In2GaAlO6 in P-6m2, at 5 GPa by r2SCAN -> cell volume per atom 11.0 Å³/atom
α-SnS in Pnma, P = 2 GPa by r2SCAN -> cell volume per atom 23.9 Å³/atom; vs measured: SnS (Pnma) at ambient pressure: volume = 24.54 Å³/atom (diffraction)
MnFeB2 in Amm2 by MACE-MPA-0 (machine-learned potential) -> cell volume per atom 7.8 Å³/atom
W3VSi2C6 in P3m1, P = 5 GPa by r2SCAN+SOC -> cell volume per atom 11.5 Å³/atom
Ba2InO3Br in P4/nmm, (001) plane strained biaxially by -1% by PBEsol+D3(BJ) -> cell volume per atom 19.1 Å³/atom
Ba3PbSn2O9 in P-3m1 by HSE03 -> cell volume per atom 14.5 Å³/atom
Cu2CdSiS2Se2 in Fmm2, P = 0.5 GPa by LDA -> cell volume per atom 19.5 Å³/atom
L21 TaNi2Al by PBEsol -> cell volume per atom 13.0 Å³/atom
LiHIBr in Cm by LDA -> cell volume per atom 22.9 Å³/atom
Sc3As2S in P-3m1 by LDA -> cell volume per atom 18.4 Å³/atom
RbCl2 in C2/m by BEEF-vdW -> cell volume per atom 38.2 Å³/atom
InGaAl4N3P3 in Cm, -3% uniaxial strain along [100] by r2SCAN0+SOC -> cell volume per atom 15.4 Å³/atom